Computed values

compound & symmetry & system & functional & remark & result & lab value \\
\hline
hexagonal VC (vanadium carbide) & P6_3/mmc & - & PET-OMAD-S (machine-learned potential) & without LO-TO splitting & highest Γ-point phonon frequency 714 cm^-1 & - \\
alpha-PbO2-type SnO2 & Pbcn & - & r2SCANh & - & calculated band-gap energy 2.88 eV & SnO2 (Pbcn): band gap = 3.74 eV (film, optical transmission) \\
tetragonal YSc2AlN4 (yttrium scandium aluminum nitride) & I-4m2 & - & PET-MAD-S 1.6 (machine-learned potential) & without LO-TO splitting & highest Γ-point phonon frequency 632 cm^-1 & - \\
LaNi2ZnSi & I4mm & - & DFT-PBE & - & formation energy per atom -0.54 eV atom⁻¹ & - \\
rhombohedral LuSc3Ga2Al2O12 & R3 & ε_[0001] = -1.2%, uniaxial & r2SCANh & - & calculated min. direct gap 5.980 eV & - \\
CaMgHf2P4 & P4/mmm & - & WC & doubtful: it includes the strain energy of another functional's geometry & formation energy per atom -1.00 eV atom⁻¹ & - \\
orthorhombic AuCuO (gold copper oxide) & Cmme & - & DFT-HSE06 & - & calculated band-gap energy 1.38 eV & - \\
Hf3As2S3 & P-62m & - & DFT-PBEsol & - & DOS near EF (about ±0.2 eV) 0.167 states/eV per atom & - \\
CoRu3Si8 & Pm-3m & - & DFT-r2SCAN & - & DOS near EF (about ±0.4 eV) 0.486 states/eV per atom & - \\
C54 TiSi2 & Fddd & +2.4% strain along [100], no Poisson relaxation & DFT-PBE & - & DOS near EF (about ±0.2 eV) 0.354 states/eV per atom & - \\
NbWVSi6 & I4mm & - & DFT-PBE & - & D_calc 6.649 g/cm³; mean nearest-neighbor separation 2.588 Å; lattice constant a 3.217 Å; c lattice constant 23.95 Å; ⟨dNN⟩ (V site, 10-fold coordination) 2.592 Å & - \\
rhombohedral Nb3V2N5 (niobium vanadium nitride) & R-3m & - & DFT-PBEsol & - & DOS near EF (about ±0.2 eV) 0.603 states/eV per atom & - \\